1. LuTlSe₂ (space group R3̄m, #166): rev-vdW-DF2 mean atomic volume 27.7 Å3/atom
2. Nb3Sb (space group Pm-3n): PBE mean atomic volume 18.6 Å3/atom; vs measured: volume 18.19 Å³/atom (diffraction)
3. ScInN2 (space group R-3m), +1.2% biaxial strain in the (10-10) plane: PBEsol mean atomic volume 12.1 Å3/atom
4. CsCl-type MgPd (space group Pm3̄m, #221): r²SCAN mean atomic volume 15.7 Å3/atom; vs measured: volume 15.19 Å³/atom (diffraction)
5. Li3Ga2 (space group R-3m): PBEsol mean atomic volume 14.7 Å3/atom; vs measured: volume 15.30 Å³/atom (diffraction)
6. AgLa (space group Pm3̄m, #221): PBEsol mean atomic volume 26.4 Å3/atom; vs measured: volume 26.58 Å³/atom (diffraction)
7. B2 RhAl: PBEsol mean atomic volume 13.1 Å3/atom
8. BeHgS2 (space group R3m), +3.6% uniaxial strain along [0001]: LAK mean atomic volume 20.7 Å3/atom
9. hcp Mg (space group P6₃/mmc, #194), at 4 GPa: PBEsol mean atomic volume 20.6 Å3/atom; vs measured: Mg (P63/mmc) at ambient pressure: volume 23.24 Å³/atom (diffraction)
10. delta-TiH2 (space group Fm-3m), -1% biaxial strain in the (001) plane: r²SCAN mean atomic volume 7.2 Å3/atom; vs measured: unstrained TiH2 (Fm-3m): volume 7.25 Å³/atom (diffraction)
11. Ru₂CuAl (space group Pmm2, #25): r²SCAN mean atomic volume 13.3 Å3/atom
12. BeZn₃S₄ (space group P4̄3m, #215): PBEsol mean atomic volume 17.9 Å3/atom
13. CuAu-I-type GaSb₀.₅As₀.₅: PET-OMAD-S (machine-learned potential) mean atomic volume 25.5 Å3/atom
14. NaNCO (space group R3m): r²SCAN mean atomic volume 13.8 Å3/atom; vs measured: volume 13.93 Å³/atom (diffraction)
15. ordered GaP₀.₇₅As₀.₂₅ (space group P4̄m2, #115): PET-OMAD-S (machine-learned potential) mean atomic volume 20.7 Å3/atom
16. rock salt BaTe (space group Fm3̄m, #225): PBE mean atomic volume 44.3 Å3/atom; vs measured: volume 42.62 Å³/atom (diffraction)
17. 3C-SiC (space group F-43m), -0.5% biaxial strain in the (001) plane: GFN1-xTB (tight binding) mean atomic volume 11.2 Å3/atom; vs measured: unstrained SiC (F-43m): volume 10.35 Å³/atom (diffraction)
18. CaZn₂Sb₂ (space group P3̄m1, #164): PBE+D3(BJ) mean atomic volume 25.0 Å3/atom; vs measured: volume 25.50 Å³/atom (diffraction)
19. ordered HgSe₀.₇₅S₀.₂₅ (space group P4̄3m, #215): WC mean atomic volume 28.8 Å3/atom
20. LiMgAgSn (space group F4̄3m, #216): LDA mean atomic volume 17.6 Å3/atom
21. WSi (space group Pm-3m): MS2 mean atomic volume 13.8 Å3/atom
22. RuCuAl2 (space group P4/mmm): PET-OMat-S (machine-learned potential) mean atomic volume 13.4 Å3/atom
23. Al₃PSb₂ (space group P3m1, #156): vdW-DF-C09 mean atomic volume 26.7 Å3/atom
24. AlCu (space group P4/nmm, #129): PET-OMAD-S (machine-learned potential) mean atomic volume 13.3 Å3/atom; vs measured: AlCu (C2/m): volume 14.03 Å³/atom (diffraction)
25. GaAl₂PSb₂ (space group Cm, #8): PBEsol mean atomic volume 25.8 Å3/atom
26. rock salt RbI (space group Fm3̄m, #225): PBE mean atomic volume 52.5 Å3/atom; vs measured: volume 49.47 Å³/atom (diffraction)
27. PtCoO₂ (space group R3̄m, #166): PET-OMat-S (machine-learned potential) mean atomic volume 10.5 Å3/atom
28. V (space group Im3̄m, #229), (110) plane strained biaxially by +1.5%: MEAM (force field) mean atomic volume 14.1 Å3/atom; vs measured: unstrained V (Im-3m): volume 13.85 Å³/atom (diffraction)
29. K4HgP2 (space group R-3m): PET-OMAD-S (machine-learned potential) mean atomic volume 34.7 Å3/atom; vs measured: volume 35.78 Å³/atom (diffraction)
30. KScO2 (space group R-3m): LDA mean atomic volume 12.9 Å3/atom
31. B2 CoAl (space group Pm3̄m, #221): AM05 mean atomic volume 11.3 Å3/atom
32. antifluorite Rb2Te (space group Fm-3m): PBEsol mean atomic volume 49.9 Å3/atom